Computed values

Q: What does DFT (PBE) give for Ga3P2Sb in Imm2?
A: The polycrystalline shear modulus in the Voigt-Reuss-Hill approximation is 41.85 GPa, the Hill Young's modulus EH is 102.8 GPa, the VRH Poisson's ratio is 0.228, the Vickers hardness (empirical model) is 6.319 GPa and the speed of sound (longitudinal, polycrystalline) is 5.075 km s⁻¹.

Q: What does DFT (PBE) give for In2BAs3 in P3m1?
A: The Debye temperature (elastic) is 247.1 K.

Task: estimate the GFN1-xTB (tight binding) result for ordered W0.5Mo0.5Se2 in P-6m2 (remark: doubtful: it relaxed to a cell whose proportions differ from the given one's by over 8%; without LO-TO splitting).
Answer: maximum zone-center phonon frequency (no LO-TO splitting) 305 cm-1

Task: estimate the HSE06 hybrid DFT result for α-quartz silicon dioxide (+1% uniaxial strain along [1-100]).
Answer: calculated direct gap Eg,dir 7.785 eV
When unstrained SiO2 (P42/mnm) is measured, the optical gap is 8.75 eV (single crystal, 290 K, optical absorption threshold).

Q: What does SevenNet-l3i5+D3(BJ) (machine-learned potential) give for AgSbO2 in P4mm?
A: The elastic stiffness coefficient c11 is 59.36 GPa, the elastic stiffness coefficient c12 is 96.30 GPa, the elastic stiffness coefficient c13 is 42.82 GPa, the elastic stiffness coefficient c33 is 91.13 GPa and the elastic stiffness coefficient c44 is 6.76 GPa.

Q: What does GFN1-xTB (tight binding) give for GeSi2 in C2/m (+2.4% uniaxial strain along [100])?
A: The calculated direct gap Eg,dir is 0.706 eV.

Task: estimate the PET-OMAD-S+D3(BJ) (machine-learned potential) result for AsPTe3 in C2/m.
Answer: lowest q = 0 optical phonon frequency ν_opt (minus sign if imaginary) 51.92 cm-1

Q: What does r2SCAN meta-GGA give for MoZrS4 in P-6m2 (-1.5% uniaxial strain along [11-20])?
A: The calculated bandgap energy is 0.00 eV.

Task: estimate the DFT (PBEsol) result for a two-dimensional (2D) nanosheet of Bi3SbTe6 (+1.6% biaxial strain in its plane).
Answer: total energy per atom referenced to zero strain 3.577 meV/atom and average in-plane stress σ2D (+ tensile, − compressive) 1.082 N/m

Task: estimate the DFT (PBEsol) result for SnCuBaO4 in I4mm (remark: doubtful).
Answer: electronic density of states near the Fermi level (within about 0.2 eV) 0.153 states/eV per atom

Task: estimate the HSE06@PBE result for BaSb2O6 in P-31m (-2.4% biaxial strain in the (11-20) plane).
Answer: calculated bandgap energy 4.73 eV

Q: What does PBE+D3(BJ) give for Al3Te4 in Fd-3m (on the lattice of In3Te4)?
A: The electronic density of states near the Fermi level (within about 0.4 eV) is 0.340 states/eV per atom.

Task: estimate the SevenNet-0 (machine-learned potential) result for stannite Cu2CdSnS4 in I-42m.
Answer: volume per atom 21.8 A^3/atom

Task: estimate the SCAN result for AlIn2AsSb2 in I-4m2.
Answer: calculated bandgap energy 0.27 eV

Task: estimate the PBE+D3(BJ) result for ordered In0.5Ga0.5S in P-3m1.
Answer: ΔEf -0.62 eV atom⁻¹

Task: estimate the r2SCAN meta-GGA result for Sr2SbCl in P3m1.
Answer: me* 0.34 m0

Q: What does TPSS give for 2H-vanadium(IV) selenide?
A: The electronic density of states near the Fermi level (within about 0.2 eV) is 0.314 states/eV per atom, the spin polarisation in the vicinity of the Fermi level is -35.17 % and the max. atomic spin moment ms is 0.873 μ_B.

Task: estimate the DFT (PBE) result for AlY3O6 in R3 (on the lattice of In3AlO6).
Answer: calculated direct gap Eg,dir 5.073 eV

Task: estimate the DFT-LDA result for InGa5P6 in P3m1 (remark: doubtful: it includes the strain energy of another functional's geometry).
Answer: ΔEf -0.33 eV atom⁻¹

Task: estimate the r2SCAN+rVV10 result for Ga4TeSe3 in P3m1 (remark: doubtful: it includes the strain energy of another functional's geometry).
Answer: ΔEf -0.58 eV atom⁻¹

Q: What does r2SCAN meta-GGA give for TiZr2O6 in I4/mmm?
A: The calculated bandgap energy is 1.82 eV.

Q: What does DFT-LDA give for Cu2NiCo in P4mm (-1.2% biaxial strain in the (001) plane)?
A: The unit cell dimension a is 2.418 Å, the cell parameter along the c axis is 7.102 Å, the ρ is 9.787 g cm⁻³, the nearest-neighbor distance averaged over all atoms is 2.401 Å, the shortest center-to-vertex distance in the Cu coordination polyhedron is 2.418 Å and the d_max from Cu to its first coordination shell is 2.506 Å.

Task: estimate the DFT (PBE) result for Si8C7Ge in Pm (-0.5% biaxial strain in the (001) plane).
Answer: volume per atom 11.5 A^3/atom

Q: What does PET-MAD-S 1.6 (machine-learned potential) give for ordered Mg0.5Cd0.5S in R3m (remark: without LO-TO splitting)?
A: The maximum zone-center phonon frequency (no LO-TO splitting) is 344 cm-1.

Q: What does r2SCAN meta-GGA give for Ni5Zn4Ga in P4/m?
A: The calculated bandgap energy is 0.00 eV.

Task: estimate the DFT (PBEsol) result for ordered TiGe0.5Si1.5 in C2 (-3% biaxial strain in the (001) plane).
Answer: volume per atom 13.5 A^3/atom

Task: estimate the r2SCAN meta-GGA result for Ti2HfBa3O9 in Pmm2 (-1.6% uniaxial strain along [010]).
Answer: total energy per atom referenced to zero strain 3.054 meV/atom and uniaxial stress (+ tensile, − compressive) -4.360 GPa

Task: estimate the DFT (PBEsol) result for Ga3InAs3Sb in Amm2 (+4.5% shear strain between [010] and [100]) (remark: without LO-TO splitting).
Answer: maximum zone-center phonon frequency (no LO-TO splitting) 253 cm-1

Task: estimate the DFT (PBE) result for Ga2YLaO6 in P4/mmm.
Answer: polycrystalline shear modulus in the Voigt-Reuss-Hill approximation 96.69 GPa, Hill Young's modulus EH 245.8 GPa, elastic stiffness coefficient c11 307.2 GPa, elastic stiffness coefficient c12 117.8 GPa and elastic stiffness coefficient c13 111.4 GPa

Task: estimate the DFT (PBEsol) result for germanium in P43212.
Answer: volume per atom 20.4 A^3/atom
Measurements on it find a volume of 20.45 Å³/atom (diffraction).

Q: What does PET-MAD-S 1.6 (machine-learned potential) give for Sc3InN4 in C2/m (-3% biaxial strain in the (001) plane, other dimensions held)?
A: The total energy per atom referenced to zero strain is 33.13 meV/atom and the average in-plane normal stress (+ tensile, − compressive) is -16.49 GPa.

Task: estimate the rev-vdW-DF2 result for AlBN2 in P-62m.
Answer: unit cell dimension a 4.895 Å, cell parameter along the c axis 6.431 Å, ρ 2.457 g cm⁻³ and nearest-neighbor distance averaged over all atoms 1.557 Å